Computed values

compound, space group, system, experiment, functional, remark, result
RbKAuP, Ama2, "point defect Si_P, 1 of 8 replaced", -, LC-ωPBE, -, theoretical maximum bandgap in the neighbourhood of the Fermi energy 5.263 eV; theoretical electronic gap between occupied and empty levels 5.263 eV; total magnetic moment per cell 1 μB; maximum local spin moment 0.246 μB
Li2TaNbO6, P4mm, "point defect Mo_Nb, 1 of 4 replaced", -, HSE06 hybrid DFT, doubtful, theoretical maximum bandgap in the neighbourhood of the Fermi energy 1.751 eV
RbScSe2O6, P63mc, "Cl substituting for O (4-fold site), 1 in 24", "undoped RbScSe2O6 (P63mc): optical gap 4.9 eV (298 K, UV-vis diffuse reflectance)", DD-r2SCANH, doubtful, theoretical maximum bandgap in the neighbourhood of the Fermi energy 3.521 eV
anatase titanium dioxide, I41/amd, "point defect Se_O, 1 of 20 replaced", "undoped TiO2 (anatase, I41/amd): band gap 3.2 eV (bulk)", GW (G0W0@r2SCAN), -, theoretical maximum bandgap in the neighbourhood of the Fermi energy 2.600 eV; theoretical electronic gap between occupied and empty levels 2.600 eV
Mg3Ti5BiO15, P1, close dopant pair, -, HSE06 hybrid DFT, -, theoretical maximum bandgap in the neighbourhood of the Fermi energy 2.348 eV; theoretical electronic gap between occupied and empty levels 2.348 eV; pair interaction energy E_int (negative values indicate attraction) -0.909 eV
AgGaBr2I2, P1, "point defect V_Ag^×, 30 atoms per supercell", -, HISS, -, theoretical maximum bandgap in the neighbourhood of the Fermi energy 3.940 eV; theoretical electronic gap between occupied and empty levels 0.000 eV; total magnetic moment per cell 1 μB; maximum local spin moment 0.155 μB
SrBi2O6, P-31m, "point defect Hf_Bi, 1 of 6 replaced", undoped SrBi2O6 (P-31m): optical gap 2.0 eV (diffuse reflectance), vdW-DF-cx, -, theoretical maximum bandgap in the neighbourhood of the Fermi energy 0.911 eV; theoretical electronic gap between occupied and empty levels 0.000 eV
cubic magnesium germanide, -, -, "band gap 0.54 eV (antifluorite, 298 K)", r2SCAN+rVV10, -, theoretical maximum bandgap in the neighbourhood of the Fermi energy 0.394 eV; theoretical electronic gap between occupied and empty levels 0.394 eV
Cd3ZnSe2Te2, Amm2, "Bi substituting for Te, 1 in 8", -, HSE06 hybrid DFT, doubtful, theoretical maximum bandgap in the neighbourhood of the Fermi energy 0.648 eV
YPSe4, -, "point defect Sb_P in a sheet, 1 of 6 replaced", -, HISS+SOC, -, theoretical maximum bandgap in the neighbourhood of the Fermi energy 2.535 eV; theoretical electronic gap between occupied and empty levels 2.535 eV
delafossite silver aluminate, R-3m, -, "band gap 3.2 eV (3-layer polytype, powder, diffuse reflectance)", DFT (PBEsol), -, theoretical maximum bandgap in the neighbourhood of the Fermi energy 1.530 eV; theoretical electronic gap between occupied and empty levels 1.530 eV
MgGeAs2, I-42d, -, -, HSE06 hybrid DFT, -, theoretical maximum bandgap in the neighbourhood of the Fermi energy 1.501 eV; theoretical electronic gap between occupied and empty levels 1.501 eV